First-principles data

With HSE, we obtain for monoclinic Ni$_{3}$NCl$_{2}$I [Pm, monoclinic] (remark: doubtful) a calculated energy gap of 1.1 eV.
With r²SCAN, we obtain for cubic Ir$_{2}$TiMg [Fm-3m, cubic] a calculated smallest valence-to-conduction band gap at the same k-point of 0.189 eV.
With MACE-MPA-0 (machine-learned potential), we obtain for trigonal FeKO$_{6}$Cl [P312, trigonal] (remark: without LO-TO splitting) a top zone-centre optical mode of 628 1/cm.
With MACE-MPA-0 (machine-learned potential), we obtain for hexagonal Ni$_{2}$Rh$_{3}$Hf$_{3}$B [P-62m, hexagonal] a Hill shear modulus of 69.45 GPa, a VRH-averaged elastic modulus E of 185.6 GPa, a single-crystal elastic constant C11 of 307.1 GPa, a single-crystal elastic constant C12 of 151.9 GPa, a single-crystal elastic constant C13 of 142.8 GPa and a single-crystal elastic constant C33 of 231.1 GPa.
Calculations on tetragonal Mg$_{8}$Se$_{5}$S$_{3}$ [I4/mmm, tetragonal] with PET-OMAD-S+D3(BJ) (machine-learned potential) yield an orientation-averaged phonon thermal conductivity at 300 K of 8.674 W/m-K, a κ$_{lat}$ ⊥ c at 300 K of 8.371 W/m-K, a c-axis component of the lattice thermal conductivity tensor at 300 K of 9.278 W/m-K and a direction-averaged lattice contribution to the thermal conductivity at 300 K with every element isotopically pure of 8.884 W/m-K.
Calculations on monoclinic Si$_{4}$Ge$_{3}$Sn [Cm, monoclinic] (-2% isotropic strain within the (001) plane) with PET-OMAD-S (machine-learned potential) (remark: without LO-TO splitting) yield a top zone-centre optical mode of 488 1/cm.
Calculations on NbO [Pm-3m] (+1% uniaxial strain along [111]) with LDA yield a volume of 12 Å³ per atom. Experimentally, unstrained NbO (Pm-3m) has a volume of 12.44 Å³/atom (diffraction).
With r²SCAN, we obtain for monoclinic nickel diarsenate [C2/m, monoclinic] (at 15 GPa) a maximum local spin moment of 1.697 Bohr magnetons.
With GGA-PBEsol, we obtain for rhombohedral Al$_{2}$In$_{3}$AsSb$_{4}$ [R3m, rhombohedral] (-1% isotropic strain within the (10-10) plane) (remark: without LO-TO splitting) a top zone-centre optical mode of 350 1/cm.
Calculations on trigonal CdPb$_{2}$S$_{3}$ [P-3m1, trigonal] with LDA yield a volume of 23 Å³ per atom.
Calculations on monoclinic GaInCdSe$_{2}$Te$_{2}$ [C2, monoclinic] with AM05 (remark: doubtful: it includes the strain energy of another functional's geometry) yield a heat of formation of -0.5 eV/atom.
With PET-OMAD-S+D3(BJ) (machine-learned potential), we obtain for monoclinic AuPS$_{2}$ [Cm, monoclinic] (+1.6% uniaxial deformation along [001]) a lowest zone-center optical phonon frequency (negative if imaginary) of 78.24 1/cm.
Calculations on rhombohedral HfLa$_{2}$MgO$_{6}$ [R-3, rhombohedral] with r²SCAN yield a lattice parameter along the a axis of 5.732 Å, a cell length c of 13.78 Å, a crystallographic density D$_{x}$ of 7.326 g cm⁻³ and a mean distance to the closest neighbouring atom of 2.131 Å.
With GAM, we obtain for rhombohedral Al$_{5}$N$_{2}$P$_{3}$ [R3m, rhombohedral] a volume of 16 Å³ per atom.
Calculations on tetragonal Al$_{2}$MgSe$_{4}$ [I-42m, tetragonal] with r²SCAN+D3(BJ)-ATM yield a heat of formation of -1.1 eV/atom.
With r²SCAN, we obtain for orthorhombic AgNa$_{2}$As [Cmcm, orthorhombic] a crystallographic density D$_{x}$ of 4.179 g cm⁻³, a mean distance to the closest neighbouring atom of 2.781 Å, a lattice parameter along the a axis of 8.773 Å, a cell length b of 7.389 Å, a cell length c of 5.609 Å and a ⟨d⟩ from the As site to its 2 NNs of 2.539 Å.